| compound | space group | case | experiment | functional | remark | result |
|---|---|---|---|---|---|---|
| rhombohedral ScAlN₂ | R3̄m | - | - | HSEsol | doubtful: it includes the strain energy of another functional's geometry | energy per atom referenced to the Cm atomic arrangement -28.29 meV atom⁻¹ |
| Sr3HfSn2O9 | P4/mmm | - | - | CHGNet 0.3.0 (machine-learned potential) | - | bulk elastic modulus 158 GPa |
| orthorhombic Ti₂N₂S | Cmc2₁ | at 2 GPa | - | PBEsol | - | longest N–neighbour distance in the first coordination sphere 1.893 Å; volume change -5.109 % |
| monoclinic Ta₂W₃CN₄ | Cm | - | - | PET-MAD-S 1.6 (machine-learned potential) | - | bulk elastic modulus 296 GPa |
| orthorhombic ZrO₂ (zirconia) | Pca2₁ | - | a = 5.26, b = 5.068, c = 5.077 Å (diffraction, on the paper's own axes); ZrO2 (phase not stated): density = 6.1 g/cm³ (structural zirconia ceramic) | r2SCAN | - | crystal density 5.987 g/cc; mean nearest-neighbor separation 2.068 Å; a-axis length 5.286 Å; lattice parameter b 5.073 Å; c lattice constant 5.098 Å; shortest interatomic distance involving Zr 2.038 Å |
| monoclinic TiNbWN₃ | Pm | - | - | MACE-MPA-0 (machine-learned potential) | - | lowest zone-center optical phonon frequency (negative if imaginary) 107.0 cm^-1 |
| orthorhombic Zr₃GeO₈ | Cmmm | same cell size and shape as Sn₃GeO₈ | - | MACE-MPA-0 (machine-learned potential) | - | Voigt–Reuss–Hill shear modulus 84.25 GPa; isotropic Young's modulus in the Voigt–Reuss–Hill (VRH) scheme 225.2 GPa; Poisson's ratio (Voigt–Reuss–Hill average) 0.337; polycrystalline P-wave velocity 7.850 km/s; isotropic aggregate VS 3.894 km/s; elastic-constant Debye temperature TD 571.3 K |
| orthorhombic Cs₂LiVS₄ | Fddd | - | - | HSE06 | - | computed Eg^dir 2.649 eV |
| Sn2Si3Ge5 | Cm | - | - | r2SCAN | doubtful: it includes the strain energy of another functional's geometry | formation energy 0.07 eV/atom |
| orthorhombic BaSnO₃ (barium stannate) | Imma | uniaxially strained by -1.6% along [001] | unstrained BaSnO3 (Pm-3m): density = 7.24 g/cm³ | PBEsol | - | a-axis length 5.859 Å; lattice parameter b 8.284 Å; c lattice constant 5.758 Å; crystal density 7.226 g/cc; mean nearest-neighbor separation 2.222 Å; min. Sn–1NN distance 2.054 Å |
| cubic Sr₂ZrTiO₆ | Fm3̄m | - | - | PBEsol | - | average volume per atom 12.8 A^3/atom |
| β-quartz silica | - | uniaxially strained by -0.75% along [11̄00] | unstrained SiO2 (P42/mnm): optical gap = 8.75 eV (single crystal, 290 K, optical absorption threshold) | HSE06@PBE | - | computed Eg^dir 7.627 eV |
| trigonal Cd₂AsCl | P3m1 | uniaxially strained by -1% along [0001] | - | PW91 | - | computed band gap 0.00 eV |
| tetragonal SrLaGaO₄ (strontium lanthanum gallate) | I4mm | - | - | PBE+D3 | - | computed Eg^dir 3.577 eV |
| rhombohedral PbSrF₄ | R3̄m | - | - | PBEsol | - | crystal density 6.211 g/cc; mean nearest-neighbor separation 2.506 Å; a-axis length 4.126 Å |
| rhombohedral PbCdSe₂ | R3̄m | - | - | PBEsol | - | elastic tensor component C33 86.57 GPa; elastic tensor component C44 30.23 GPa; Poisson's ratio (Voigt–Reuss–Hill average) 0.325; polycrystalline P-wave velocity 3.486 km/s; isotropic aggregate VS 1.773 km/s; elastic-constant Debye temperature TD 201.7 K |
| ZnGePSb | I212121 | - | - | SevenNet-l3i5 (machine-learned potential) | - | bulk elastic modulus 55 GPa |
| orthorhombic WMo₃S₈ | Imm2 | ε = -3% along [001], all other strain components zero | - | LDA | - | computed band gap 0.87 eV |
| CdI2-type MgI2 | P-3m1 | +2.4% biaxial strain in the (0001) plane | - | PBE+D3 | doubtful | lowest zone-center optical phonon frequency (negative if imaginary) 62.77 cm^-1 |
| Ca3GeS | Imma | - | - | r2SCAN+rVV10 | - | computed Eg^dir 0.904 eV |
| tetragonal YLuB₄C₄ | P4/m | - | - | PET-MAD-S 1.6 (machine-learned potential) | - | formation energy -0.56 eV/atom |
| trigonal ZrSi₃C₂Ge₂ | P3m1 | at 15 GPa | - | PBEsol | - | average volume per atom 13.4 A^3/atom |
| trigonal ScBN₂ | P3m1 | - | - | r2SCAN | - | harmonic average of the effective mass of holes over crystal directions 1.024 m_e |
| orthorhombic Ga₄N₃P | Amm2 | - | - | PET-OMat-S (machine-learned potential) | - | average volume per atom 13.9 A^3/atom |
| Ga3AlP2Sb2 | Fmm2 | - | - | PBE | doubtful: the gap is so narrow that the bands may be inverted | harmonic average of the effective mass of holes over crystal directions 0.078 m_e |
| orthorhombic Pb₂TiSnO₆ | Pmm2 | (001) plane strained biaxially by +0.75% | - | PBEsol | - | me* 0.58 m_e |
| orthorhombic InGaAlP₃ | Pmm2 | - | - | PBEsol | - | computed band gap 1.21 eV |
| γ-Si3N4 | Fd-3m | +1.6% biaxial strain in the (110) plane | unstrained Si3N4 (γ, spinel, Fd-3m): band gap = 5.05 eV (direct) | BLYP | - | computed band gap 3.26 eV |
| trigonal Y₂Al₃BN₆ | P3m1 | - | - | PBE | - | formation energy -0.95 eV/atom |
| GaAl4As4Sb | R3m | -1.6% biaxial strain in the (0001) plane | - | PBE | - | average volume per atom 24.3 A^3/atom |
| HSnPO₃ | - | nanosheet | - | HSE06@PBE | - | ionisation energy 6.88 eV |
| trigonal InGaSb₂ | P3m1 | - | - | PBEsol | - | lowest zone-center optical phonon frequency (negative if imaginary) 29.20 cm^-1 |